DFT results

We ran PBEsol on SnAlO3 in No. 162 (remark: without LO-TO splitting) and found that its ω_max(Γ) is 738 cm-1. We ran PBEsol on the (110) surface of SrAuBi in F-43m (7.5 Å film) and found that its surface energy per unit area is 0.64 J/m2. When Ta substituting for Zr in Zr4PtGa in I422 (1 in 16) is calculated with r2SCAN, the energy of substitution is 0.71 eV. We ran MS0 on AlCsTe2 in No. 15 and found that its electron band mass is 0.70 m0. When a neutral H interstitial defect in BiScS2 in No. 1 (32-atom simulation cell, with respect to the elemental phases) is calculated with HSE06 (remark: doubtful: the cell isn't fully relaxed), the defect formation enthalpy ΔHf is 0.52 eV. We ran HSE06 on a neutral Ca vacancy in CaMo2O4 in Cmcm (42-atom cell) and found that its electronic density of states near the Fermi level (within about 0.4 eV) is 0.182 states/eV per atom. When the (100) AgPd6Mn2 surface in No. 12 (4.1 Å thin film) is calculated with r2SCAN (remark: not the ground state), the average distance from each atom to its closest neighbor is 2.601 angstrom, the film thickness t from the outermost nuclear positions is 2.649 angstrom and the shortest interatomic distance is 2.540 angstrom. We ran r2SCAN+rVV10 on Cu-site Zn (site 2 of 3) in Cu2O3 in No. 65 (1 of 12 replaced) and found that its electronic density of states near the Fermi level (within about 0.4 eV) is 0.402 states/eV per atom, its spin polarization P close to the Fermi level is -15.82 %, its M_tot per cell is 6.731 μ_B and its largest atomic spin magnetic moment is 0.650 μ_B. When the (110) Ga6CrLa2 surface in No. 225 (6.3 Å thin film) is calculated with PBEsol+DMFT (remark: not the ground state), the maximum long-time d-shell magnetic moment in the paramagnetic phase is 4.438 μ_B and the maximum short-time (τ = 0) d-shell moment is 4.511 μ_B. We ran HSEsol+SOC on the (11-20) In2Zn2O5 surface in No. 160 (3.4 Å thin film) and found that its E_vac − E_CBM is 4.22 eV. When a neutral Cl vacancy (site 1 of 3) in MoOCl3 in C2 (30-atom cell, from the pure elements) is calculated with r2SCAN+rVV10, the defect formation enthalpy ΔHf is 3.16 eV. When the (11-20) surface of Ir2CoAl in P3m1 (4.1 Å film) is calculated with LDA, the electronic density of states near the Fermi level (within about 0.2 eV) is 1.389 states/eV per atom, the spin polarization P close to the Fermi level is -13.84 % and the largest atomic spin magnetic moment is 1.361 μ_B. When Cu-site Fe in InCu4Mg in No. 216 (1 of 16 replaced) is calculated with HSE06, the energy of substitution is 0.61 eV. We ran r2SCAN+D3(BJ) on ZrHf3SeTe7 in No. 8 and found that its electronic density of states near the Fermi level (within about 0.4 eV) is 0.205 states/eV per atom. When Bi-site Pb in BiPtSe in No. 198 (1 of 8 replaced) is calculated with rev-vdW-DF2 (remark: doubtful: it includes the strain energy of another functional's geometry), the energy of substitution is -0.06 eV. When the (100) surface of SrPtAl2Si in I4mm (12.6 Å film) is calculated with HSE06 (remark: doubtful: it includes the strain energy of another functional's geometry), the surface energy per unit area is 1.16 J/m2. When a neutral vacant Cl site (site 1 of 2) in NiCs2Cl5 in No. 107 (32-atom simulation cell, with respect to the elemental phases) is calculated with HSE06 (remark: doubtful: it includes the strain energy of another functional's geometry), the defect formation enthalpy ΔHf is 0.55 eV. We ran r2SCAN+D3(BJ) on Cd substituting for In in AuAg2In in I-4m2 (1 in 8) and found that its electronic density of states near the Fermi level (within about 0.4 eV) is 0.301 states/eV per atom. When InAlB4N2Sb4 in No. 8 is calculated with r2SCAN, the crystal density is 5.796 g cm⁻³, the average distance from each atom to its closest neighbor is 1.987 angstrom, the lattice constant a is 18.94 angstrom, the cell length b is 3.583 angstrom, the cell length c is 6.261 angstrom and the lattice parameter β (conventional cell) is 109.2 degrees. When Co5Si3 in No. 65 is calculated with PBEsol, the net magnetic moment μ is 0.08 μB per atom. When a (110) thin film of InZnPtZr (thickness of about 9 Å, with substitution of the outermost In by Cd) is calculated with PBEsol, the average distance from each atom to its closest neighbor is 2.717 angstrom, the thickness between the outermost atoms is 7.803 angstrom and the distance from a substituted site to the nearest host atom in the film is 2.785 angstrom. We ran PET-OMat-S (machine-learned potential) on Se-site P (3-fold site) in Mo6SrSe8 in No. 148 (1 of 16 replaced) and found that its energy of substitution is 1.09 eV. We ran vdW-DF2 on Ca substituting for La (site 2 of 2) in La6PSb5 in C2/m (1 in 18) (remark: doubtful) and found that its electronic density of states near the Fermi level (within about 0.4 eV) is 0.335 states/eV per atom. We ran HSE06+D3(BJ) on a two-dimensional (2D) nanosheet of FeNbSe2 in No. 14 (2-layer stack) and found that its workfunction is 4.74 eV. We ran PET-OMat-S (machine-learned potential) on Cd-site Ag (site 1 of 2) in ZnCdMg2O4 in No. 6 (1 of 4 replaced) and found that its energy of substitution is 2.62 eV. When CoBaS2O8 in No. 12 is calculated with B3PW91, the largest atomic spin magnetic moment is 2.749 μ_B and the 50th-percentile optical transition energy is 15.77 eV. When Ga-site Si (next to 6 Ga, 3 Rh, 4 Ru and 1 Sc) in Ga4RhRu2Sc in No. 166 (1 of 16 replaced) is calculated with HSE06, the electronic density of states near the Fermi level (within about 0.4 eV) is 0.237 states/eV per atom. We ran r2SCAN on a substitutional Mn atom in bcc Fe (1 of 32 replaced) and found that its electronic density of states near the Fermi level (within about 0.4 eV) is 0.786 states/eV per atom, its spin polarization P close to the Fermi level is -64.64 %, its M_tot per cell is 85.69 μ_B and its largest atomic spin magnetic moment is 3.433 μ_B. As measured, IrK2Br6 (Fm-3m) has a highest zone-centre phonon of 233 cm⁻¹ (295 K, infrared spectroscopy). When antifluorite IrK2Br6 is calculated with MACE-MPA-0 (machine-learned potential) (remark: without LO-TO splitting), the ω_max(Γ) is 195 cm-1. We ran SevenNet-l3i5 (machine-learned potential) on Ag3ScP2O8 in No. 12 and found that its E_f is -1.85 eV atom⁻¹. We ran HSE06 on the (10-10) CuMg5 surface in No. 189 (18.4 Å thin film) (remark: doubtful: it includes the strain energy of another functional's geometry) and found that its surface energy per unit area is 0.85 J/m2. We ran r2SCAN+rVV10 on Sn-site Fe in SnNbS2Se2 in No. 164 (1 of 4 replaced) (remark: doubtful: the run may have ended in a false, metastable or unconverged electronic or spin state) and found that its M_tot per cell is 2.959 μ_B and its largest atomic spin magnetic moment is 1.419 μ_B.